First-principles data

R8 Si [R-3] by rSCAN -> calculated VBM–CBM gap 0.00 eV [experimental value: Si (adamantine, Fd-3m): band gap 1.12 eV (300 K)]
NbP [I41md], +1.5% biaxial strain in the (100) plane, other dimensions held by DFT-PBEsol -> min. optical phonon freq. at Γ (imag. as negative) 177.1 1/cm
rhombohedral Ge<sub>5</sub>SiN<sub>8</sub> [R-3m, rhombohedral], under biaxial strain of +3% in the (0001) plane, other dimensions fixed by DFT-PBEsol -> strain energy 31.82 meV/atom, half-trace of the in-plane stress tensor (compression negative) 16.65 GPa
CuWO4 [P-1], -1.5% biaxial strain in the (010) plane by DFT-PBE -> cell volume per atom 11.6 A^3/atom [experimental value: unstrained CuWO4 (P-1): volume 11.10 Å³/atom (diffraction)]
Cu2CdSnO4 [P-3m1] by DFT-PBE -> net magnetic moment μ 0.00 μB per atom
MgAgAs-type TiPtGe, +0.8% (001) biaxial strain by PET-MAD-S 1.6+D3(BJ) (machine-learned potential) -> cell volume per atom 17.4 A^3/atom
Ge2ZrNbO6 [Pmm2] by DFT-r2SCAN -> electronic density of states near the Fermi level (within about 0.2 eV) 0.219 states/eV per atom
LuNbO4 [P-4m2], at 16 GPa by DFT-r2SCAN (remark: doubtful) -> harmonic average of the effective mass of holes over crystal directions 1.440 m_e
orthorhombic Co<sub>3</sub>Cu<sub>3</sub>Sn<sub>2</sub> [Pmm2, orthorhombic], uniaxially strained by -1.2% along [100] by DFT-PBEsol -> electronic density of states near the Fermi level (within about 0.2 eV) 0.875 states/eV per atom, spin polarisation in the vicinity of the Fermi level -40.77 %, maximum atom-resolved spin moment 0.974 μ_B, strain energy 1.053 meV/atom, uniaxial stress (tension positive) -2.266 GPa
trigonal MgZnO<sub>2</sub> [P3m1, trigonal], uniaxially strained by -1.6% along [0001] by DFT-PBE -> static dielectric constant κ 7.8
monoclinic In<sub>3</sub>Ag<sub>5</sub>O<sub>4</sub> [C2/m, monoclinic] by MACE-MPA-0 (machine-learned potential) -> modulus of rigidity (Hill average) 7.78 GPa, E<sub>Hill</sub> 21.82 GPa, Poisson's ratio from the Hill-averaged bulk and shear moduli 0.403, longitudinal wave velocity of the polycrystalline aggregate 2.672 km s⁻¹, polycrystalline transverse sound velocity 1.079 km s⁻¹, θ<sub>D</sub>^el 134.9 K
RuFeGa2 [P4/mmm], at 6 GPa by DFT-PBE -> electronic density of states near the Fermi level (within about 0.2 eV) 0.973 states/eV per atom, average band velocity magnitude at E<sub>F</sub> 3.163 10⁵ m/s, spin polarisation in the vicinity of the Fermi level -55.29 %, maximum atom-resolved spin moment 1.002 μ_B